Calculated properties

formula  space group  case  theory  result  lab value
YBiO4  I41/amd  -  r2SCAN meta-GGA  lattice constant a 7.312 Å; lattice constant c 6.996 Å  -
Bi2Sb2Se3Te3  -  2D sheet  DFT (PBEsol)  lattice constant a 4.166 Å; lattice constant b 7.227 Å; height between the outermost atoms 7.403 Å  -
InAlO3  R32  -  DFT (PBE)  lattice constant a 5.234 Å; lattice constant c 13.76 Å  -
Ge2N2O  Cmc21  -  DFT (PBEsol)  lattice constant a 9.374 Å; lattice constant b 5.795 Å; lattice constant c 5.143 Å; density 4.500 g/cm³; mean distance to the nearest neighbour 1.805 Å; shortest distance between two atoms 1.782 Å  a = 9.312, b = 5.755, c = 5.105 Å (diffraction, on the paper's own axes)
CdZn3O4  P3m1  -  DFT (PBE)  lattice constant a 3.348 Å; lattice constant c 11.01 Å  -
In2GaAlP4  P3m1  germanium substituting for gallium, 1 in 4  DFT (PBE)  lattice constant a 4.065 Å; lattice constant c 13.28 Å; mean distance from the doped site to its 4 nearest neighbours 2.473 Å; change in volume per atom 0.527 %  -
Mg2GaAl3O8  R-3m  Ge substituting for Al, 1 in 6  r2SCAN meta-GGA  lattice constant a 5.798 Å; lattice constant c 14.31 Å; mean distance from the doped site to its 6 nearest neighbours 2.051 Å; change in volume per atom 2.930 %  -
Ba3Al2Si2  Immm  germanium substituting for silicon, 25% Ge  DFT (PBEsol)  lattice constant a 4.265 Å; lattice constant b 5.020 Å; lattice constant c 19.83 Å; mean distance from the doped site to its 2 nearest neighbours 2.564 Å; change in volume per atom 0.418 %  -
SnGeSi  Pmm2  -  r2SCAN meta-GGA  lattice constant a 4.139 Å; lattice constant b 4.170 Å; lattice constant c 17.75 Å  -
InGaAsSb  R3m  under +1.5% of biaxial strain in the (0001) plane (on the ordered crystal's own axes)  DFT-LDA  lattice constant a 4.332 Å; lattice constant c 20.97 Å  -
Y2BiO2  I4/mmm  -  DFT (PBEsol)  lattice constant a 3.837 Å; lattice constant c 13.35 Å; density 7.078 g/cm³; mean distance to the nearest neighbour 2.471 Å; shortest distance between two atoms 2.209 Å  a = 3.873, c = 13.278 Å (ThCr2Si2 type, polycrystal, nominal O content x = 2.0, excess interstitial O, powder XRD Rietveld)
Sc2Ge2Te5  P-3m1  arsenic substituting for tellurium (next to 6 Ge), 1 in 20  r²SCAN+rVV10  lattice constant a 4.135 Å; lattice constant c 17.05 Å; mean distance from the doped site to its 6 nearest neighbours 2.745 Å; change in volume per atom -1.863 %  -
Ga2AlAs3  Imm2  germanium substituting for gallium, 1 in 10  DFT (PBEsol)  lattice constant a 4.038 Å; lattice constant b 12.10 Å; lattice constant c 5.702 Å; mean distance from the doped site to its 4 nearest neighbours 2.509 Å; change in volume per atom 0.936 %  -
K3NaTe2O6  P-3  -  DFT (PBEsol)  lattice constant a 6.110 Å; lattice constant c 6.717 Å; density 3.759 g/cm³; mean distance to the nearest neighbour 2.147 Å; mean distance from Te to its 3 nearest neighbours 1.882 Å  -
PdAu2Cu5  P4/mmm  lithium substituting for gold (next to 8 Cu and 4 Pd), 1 in 8  DFT (PBE)  lattice constant a 3.861 Å; lattice constant c 7.403 Å; mean distance from the doped site to its 12 nearest neighbours 2.669 Å; change in volume per atom -1.088 %  -
CoAg  P-6m2  -  DFT (PBEsol)  lattice constant a 2.672 Å; lattice constant c 4.466 Å; density 10.03 g/cm³; mean distance to the nearest neighbour 2.672 Å; shortest distance between two atoms 2.672 Å  -